[PBEsol] orthorhombic GaB2P3 in Imm2 (remark: doubtful): mean high-frequency relative permittivity = 10.67, polarization-averaged long-wavelength refractive index = 3.267
[r2SCAN] HfO2 in C2/m (remark: without LO-TO splitting): ω_max(Γ) = 845 1/cm; vs measured: HfO2 (P21/c): highest zone-centre phonon = 773 cm⁻¹ (Raman scattering)
[MACE-MPA-0 (machine-learned potential)] orthorhombic RbKAgSb in Ama2: V/N = 37.0 Å³ per atom
[r2SCAN] RuPt in Pm-3m: theoretical density = 16.68 g/cm^3, ⟨dNN⟩ = 2.675 Å, lattice parameter a = 3.089 Å, average of the 8 shortest interatomic distances from the Pt site = 2.675 Å
[HSE06] orthorhombic In3BP3Sb in Amm2: minimum optical phonon frequency ω_min at the Γ point (imaginary modes negative) = 56.73 1/cm
[r2SCAN] cubic trichromium silicide (Cr3Si) in Pm-3n, -3.6% isotropic strain within the (001) plane (remark: without LO-TO splitting): ω_max(Γ) = 496 1/cm
[r2SCAN] EuOH in R-3m, -4.5% biaxial strain in the (0001) plane, other dimensions held: minimum optical phonon frequency ω_min at the Γ point (imaginary modes negative) = 103.3 1/cm
[PBEsol] orthorhombic TaRuPtCu in Pmmm: enthalpy of formation = -0.39 eV/atom
[PET-MAD-S 1.6 (machine-learned potential)] tetragonal ScYPt2 in P4/mmm (remark: without LO-TO splitting): ω_max(Γ) = 242 1/cm
[PBEsol+DMFT] Fe7Pd in Im-3m: maximum long-time d-shell magnetic moment in the paramagnetic phase = 2.318 μB, maximum equal-time d-shell moment = 2.631 μB
[AK13] Ca2MgO3 in P-3m1: effective mass of electrons = 0.89 m_e
[PBEsol] tetragonal Na2CdSnTe4 in I-4: elastic modulus C13 = 18.67 GPa, elastic modulus C33 = 16.30 GPa, elastic modulus C44 = 8.04 GPa, ν (Hill average) = 0.392, longitudinal wave velocity of the polycrystalline aggregate = 2.369 km/s, vt (polycrystal) = 1.000 km/s
[r2SCAN+D3(BJ)] trigonal SnMo3S6Te2 in P3m1 (remark: without LO-TO splitting): ω_max(Γ) = 433 1/cm
[r2SCAN] orthorhombic Cs2ZnI3Cl in Immm: theoretical density = 4.307 g/cm^3, ⟨dNN⟩ = 3.033 Å, lattice parameter a = 5.324 Å, b = 5.803 Å, cell parameter along the c axis = 18.65 Å, average of the 2 shortest interatomic distances from the Zn site = 2.662 Å
[AM05] HgGa4P4S in R3m: direction-averaged hole mass mh (harmonic mean) = 0.212 m_e
[PBEsol] rhombohedral Y2RuNi3 in R-3m: electronic DOS in a window of about ±0.2 eV centered on the Fermi energy = 0.866 states/eV per atom, Voigt–Reuss–Hill shear modulus = 51.77 GPa, Hill Young's modulus EH = 138.9 GPa, elastic modulus C11 = 214.7 GPa, elastic modulus C12 = 112.0 GPa, elastic modulus C13 = 106.0 GPa